Computed values

According to DFT (LDA), BaPd2Sb2 (P4/mmm) has an electronic density of states near the Fermi level (within about 0.2 eV) of 0.404 states/eV per atom. At the SevenNet-l3i5 (machine-learned potential) level, tetragonal Br4ClNa5 (I4/mmm) shows a volume per atom of 26.7 Å3/atom. According to DFT-PBEsol, rhombohedral CdGaIn3O8Zn (R3m) (remark: without LO-TO splitting) has a highest optical phonon frequency at Γ of 634 cm⁻¹. According to DFT (LDA), cubic AsGa has a Hill shear modulus of 45.90 GPa, an E_Hill of 113.9 GPa, an elastic stiffness c11 of 116.2 GPa, an elastic stiffness c12 of 51.96 GPa and an elastic stiffness c44 of 58.35 GPa. In experiments on it, the shear modulus is 46.6 GPa, the Young's modulus is 116 GPa, the C11 is 119 GPa (300 K), the C12 is 53.8 GPa (zincblende, 300 K, recommended value) and the C44 is 59.9 GPa (zincblende, 300 K). According to DFT-PBE, rhombohedral AlInPSb (R3m) (remark: without LO-TO splitting) has a highest optical phonon frequency at Γ of 398 cm⁻¹. According to DFT (LDA), ZrMoMn2Ru4 (R-3m) (+1.5% biaxial strain in the (0001) plane) has a magnetic moment of 0.99 μB/atom. According to GW (G0W0@PBE), cubic F3RbZn ([110]–[001] shear strain: +0.75%) has a computed Eg (direct) of 8.351 eV. According to MACE-MPA-0+D3(BJ) (machine-learned potential), trigonal lanthanum yttrium scandium oxide (LaYSc2O6) (P-3m1) has a Hill shear modulus of 62.12 GPa, an E_Hill of 163.2 GPa, an elastic stiffness c11 of 219.4 GPa, an elastic stiffness c12 of 114.6 GPa, an elastic stiffness c13 of 109.5 GPa and an elastic stiffness c33 of 211.0 GPa. At the HSE06@PBE level, trigonal silver bismuth selenide (AgBiSe2) (P3m1) shows a computed band gap of 1.78 eV. Experimentally, AgBiSe2 (P-3m1) has a band gap of 0.6 eV (at an unstated temperature). According to PET-OMAD-S (machine-learned potential), trigonal C2Mo3N2Zr (P-3m1) (+1% (11-20) biaxial strain) has an elastic strain energy of 4.068 meV/atom and an average in-plane stress (σxx + σyy)/2 (tensile > 0) of 5.850 GPa. According to DFT-PBE, tetragonal strontium titanium tin oxide (Sr2TiSnO6) (I4/m) (ε = +3% along [001], all other strain components zero) has an avg. NN distance rNN of 2.138 Å, a smallest first-neighbour distance of strontium of 2.663 Å and a maximum first-shell bond length around strontium of 3.145 Å. According to DFT-PBE, tetragonal Br6Cs2GeSn (P4/m) (under biaxial strain of +2.4% in the (100) plane, other dimensions fixed) has a harmonic average of the effective mass of holes over crystal directions of 0.063 m_e. According to DFT (LDA), orthorhombic magnesium cadmium zinc oxide (MgCdZn2O4) (Pmm2) has a Hill shear modulus of 34.07 GPa, an E_Hill of 94.55 GPa, a VRH Poisson's ratio of 0.388, an aggregate compressional wave velocity VP of 5.775 km s⁻¹ and a polycrystalline shear wave velocity of 2.475 km s⁻¹. At the EAM (force field) level, rhombohedral Au-Ag compound Au5Ag2 (R-3m) (-1.5% (0001) biaxial strain) shows a volume per atom of 16.7 Å3/atom. At the DFT (LDA) level, zinc-blende BiGa shows an electronic density of states near the Fermi level (within about 0.2 eV) of 0.115 states/eV per atom. According to DFT-r2SCAN, LaYAl2O6 (P4/mmm) (remark: doubtful) has a harmonic average of the effective mass of holes over crystal directions of 0.856 m_e. According to DFT (LDA), orthorhombic Rh-Fe compound RhFe (Cmmm) has an electronic density of states near the Fermi level (within about 0.2 eV) of 1.393 states/eV per atom, a mean magnitude of the group velocity on the Fermi surface of 3.598 10⁵ m/s, a spin polarisation of the electronic states near the Fermi level of -18.98 % and a maximum spin magnetic moment on a single atom of 2.522 μ_B. Experimentally, RhFe (CsCl type, Pm-3m) has an ordered moment of 3.17 μB (for Fe, ferromagnetic state above 320 K, near-equiatomic). According to DFT-r2SCAN, fcc Ru has a polycrystalline shear wave velocity of 3.944 km s⁻¹ and a θD from elastic constants of 546.5 K. Experimentally, Ru (A3, P63/mmc) has a Debye temperature of 580 K. Experimentally, Ru (hcp, P63/mmc) has a transverse speed of sound of 3.74 km/s. According to DFT-PBE, orthorhombic Ge2O8SiSn (Cmm2) has a harmonic average of the effective mass of holes over crystal directions of 1.430 m_e, a Hill shear modulus of 122.1 GPa and an E_Hill of 306.4 GPa. According to PBE+U, monoclinic sodium vanadium oxide (Na2V6O13) (C2/m) has an a-axis lattice constant of 12.17 Å, a b-axis lattice constant of 3.771 Å, a lattice constant c of 10.91 Å and a lattice parameter β (conventional cell) of 99.30 degrees. At the r²SCAN+rVV10 level, trigonal GeO8Si3 (P3m1) shows a harmonic average of the effective mass of holes over crystal directions of 1.763 m_e. At the MACE-MPA-0 (machine-learned potential) level, tetragonal yttrium scandium nitride (YScN2) (P4/mmm) shows an elastic stiffness c44 of 149.0 GPa, a VRH Poisson's ratio of 0.192, an aggregate compressional wave velocity VP of 8.597 km s⁻¹, a polycrystalline shear wave velocity of 5.309 km s⁻¹ and a θD from elastic constants of 736.1 K. According to rigid-ion Morse (force field), rhombohedral strontium calcium oxide (SrCaO2) (R-3m) has an elastic stiffness c44 of 70.92 GPa, a VRH Poisson's ratio of 0.269, an aggregate compressional wave velocity VP of 6.142 km s⁻¹, a polycrystalline shear wave velocity of 3.453 km s⁻¹ and a θD from elastic constants of 461.7 K. At the DFT-PBEsol level, rock-salt MgS (Fm-3m) (+2.25% biaxial strain in the (111) plane) shows a harmonic average of the effective mass of holes over crystal directions of 0.473 m_e, an elastic strain energy of 8.854 meV/atom and an average in-plane stress (σxx + σyy)/2 (tensile > 0) of 3.526 GPa.